{"formula": "SrAuBi(11-20) surface", "sg": "P6_3/mmc", "case": "slab thickness = 9.8 Å", "xc": "SevenNet-0 (machine-learned potential)", "surface energy γ [J m-2]": 0.37}
{"formula": "tetragonal zirconium trialuminide", "case": "Zr-site Ta (Ta(Zr)), Ta doping level: 10%", "xc": "PBEsol", "density of states within about 0.4 eV of the Fermi energy [states/eV per atom]": 0.282}
{"formula": "MgZnNi4O8", "sg": "I-4", "xc": "LDA", "remark": "doubtful", "atomic volume [A^3/atom]": 9.5}
{"formula": "silver(II,III) oxide (Ag3O4)", "sg": "P2_1/c", "case": "(010)-oriented surface, slab thickness = 4.6 Å", "xc": "PBE+D3(BJ)", "remark": "doubtful: it includes the strain energy of another functional's geometry", "surface energy γ [J m-2]": 1.22}
{"formula": "karelianite (vanadium sesquioxide)", "case": "(0001)-oriented surface, slab thickness = 9.5 Å", "xc": "PBEsol+U", "remark": "doubtful: the run may have ended in a false, metastable or unconverged electronic or spin state", "density of states within about 0.2 eV of the Fermi energy [states/eV per atom]": 0.428, "spin polarisation near the Fermi level [%]": 99.27, "max. atomic spin moment m_s [Bohr magnetons]": 1.932}
{"formula": "LaPt5", "sg": "P6/mmm", "case": "La-site Ba (Ba(La)), Ba doping level: 16.7%", "xc": "LAK", "density of states within about 0.4 eV of the Fermi energy [states/eV per atom]": 0.601}
{"formula": "Fe2CoNi", "sg": "I4/mmm", "xc": "PBE", "cell parameter a [Å]": 3.652, "unit-cell parameter c [Å]": 6.814, "crystal density [g/cm3]": 8.381, "mean nearest-neighbor separation [Å]": 2.497, "minimum distance between any two atoms [Å]": 2.497}
{"formula": "orthorhombic germanium selenide", "measured": "formation enthalpy = -50.3 kJ/mol (298.15 K)", "xc": "LDA", "ΔH_f [eV atom⁻¹]": -0.21}
{"formula": "beta-tin nitride", "measured": "Sn3N4 (γ, spinel, Fd-3m): shear modulus = 64 GPa (nanoindentation)", "xc": "PBE", "remark": "doubtful", "G_H [GPa]": 34.62, "Young's modulus E in the Hill approximation [GPa]": 93.58, "elastic stiffness c11 [GPa]": 140.2, "elastic stiffness c12 [GPa]": 94.42, "elastic stiffness c13 [GPa]": 61.53, "elastic stiffness c33 [GPa]": 240.2}
{"formula": "Sn4SeS3", "sg": "Pm", "case": "2D sheet, 1-layer", "xc": "r²SCAN", "remark": "doubtful", "ionisation energy [eV]": 4.42}
{"formula": "TiZrCN", "sg": "P4/mmm", "measured": "TiZrCN (alloy, Fm-3m): Young's modulus = 430 GPa (sound velocity)", "xc": "PBEsol", "density of states within about 0.2 eV of the Fermi energy [states/eV per atom]": 0.322, "mean magnitude of the group velocity on the Fermi surface [10⁵ m/s]": 6.199, "G_H [GPa]": 185.8, "Young's modulus E in the Hill approximation [GPa]": 449.1, "elastic stiffness c11 [GPa]": 473.6, "elastic stiffness c12 [GPa]": 155.8}
{"formula": "Ga2AlB2N5", "sg": "Imm2", "xc": "HSE06", "computed largest E_g near the Fermi energy [eV]": 4.144, "computed highest occupied to lowest unoccupied eigenvalue gap [eV]": 4.144}
{"formula": "Ca3Cu2O4Cl2(101) surface", "sg": "I4/mmm", "case": "slab thickness = 11.4 Å", "xc": "PBE", "surface energy γ [J m-2]": 0.73}
{"formula": "lead selenide (PbSe)", "case": "(110)-oriented slab, around 9 angstroms thick, outermost lead swapped out for magnesium", "xc": "HSE06@PBE", "computed E_g [eV]": 1.75}
{"formula": "ScAlCl6", "sg": "R-3", "case": "Al-site Hg (Hg(Al)), 1-in-4 replacement", "xc": "PET-OMat-S (machine-learned potential)", "substitutional energy [eV]": 4.57}
{"formula": "hcp cadmium(0001) surface", "case": "slab thickness = 13.2 Å", "measured": "Cd (phase not stated): mean surface energy = 0.67 J/m² (573 K)", "xc": "PBEsol", "surface energy γ [J m-2]": 0.33}
{"formula": "fcc copper(111) surface", "case": "slab thickness = 12.4 Å", "measured": "Cu (Fm-3m): mean surface energy = 1.65 J/m² (solid-vapour)", "xc": "PET-MAD-S 1.6 (machine-learned potential)", "surface energy γ [J m-2]": 1.59}
{"formula": "cubic platinum dibismuthide", "xc": "LDA", "remark": "doubtful: it includes the strain energy of another functional's geometry", "ΔH_f [eV atom⁻¹]": -0.25}
{"formula": "K2MnV2O7", "sg": "P-42_1m", "case": "vanadium-site Ti (Ti(V)), 1-in-4 replacement", "xc": "PBEsol", "total spin magnetic moment of the cell [Bohr magnetons]": 9, "max. atomic spin moment m_s [Bohr magnetons]": 4.093}
{"formula": "platinum disulfide (PtS2)", "sg": "P-3m1", "case": "2D sheet, 2-layer-thick film", "xc": "PBE+D3(BJ)", "cleavage energy E_cl [J m-2]": 0.61}
{"formula": "zinc-blende SiGe(110) surface", "case": "15.9 Å slab, dangling bonds saturated with H", "xc": "PBE", "slab thickness between the outermost non-H nuclei [Å]": 13.82, "shortest distance between non-H atoms [Å]": 2.410}
{"formula": "Cd2GeSiO6", "sg": "R3", "case": "Si-site Bi (Bi(Si)), 1-in-4 replacement", "xc": "WC", "remark": "doubtful: it includes the strain energy of another functional's geometry", "substitutional energy [eV]": 6.48}
{"formula": "Al2SeS", "sg": "P6_3mc", "case": "2D sheet, 1-layer", "xc": "PBE+D3", "remark": "doubtful", "CBM depth below vacuum [eV]": 3.94}
{"formula": "magnesium metasilicate (MgSiO3)", "sg": "C2/m", "case": "(100)-oriented surface, slab thickness = 10.4 Å", "xc": "MACE-MPA-0+D3(BJ) (machine-learned potential)", "surface energy γ [J m-2]": 1.24}
{"formula": "Sr2TiSnO6", "sg": "P4/mbm", "case": "(100) surface, 11.3 Å film", "xc": "optB88-vdW", "CBM depth below vacuum [eV]": 3.87}
{"formula": "MgCdSSe(11-20) surface", "sg": "P3m1", "case": "slab thickness = 10.4 Å", "xc": "RPBE+D3", "remark": "doubtful: it includes the strain energy of another functional's geometry", "surface energy γ [J m-2]": 0.53}
{"formula": "Sn3S5Se", "sg": "Cm", "xc": "PBEsol+D3(BJ)", "remark": "doubtful", "m_e* [m₀]": 0.36}
{"formula": "Pd12Zr2GeSi3", "sg": "P-6", "xc": "PBEsol", "remark": "doubtful: it includes the strain energy of another functional's geometry", "ΔH_f [eV atom⁻¹]": -0.67}
{"formula": "Ge3N4", "sg": "I-43d", "case": "neutral N interstitial, 28-atom cell", "xc": "PBE0", "remark": "doubtful", "computed largest E_g near the Fermi energy [eV]": 2.405}
{"formula": "Ga5P2As3", "sg": "R3m", "case": "(11-20) surface, 7.9 Å film", "xc": "PBEsol+D3", "remark": "doubtful: it includes the strain energy of another functional's geometry", "surface energy γ [J m-2]": 0.93}
{"formula": "silver arsenide (Ag3As)", "sg": "P6_3cm", "xc": "PET-OMat-S (machine-learned potential)", "ΔH_f [eV atom⁻¹]": 0.08}
{"formula": "L10 AuAg(101) surface", "case": "slab thickness = 12.0 Å", "xc": "PW91", "work function φ [eV]": 4.82}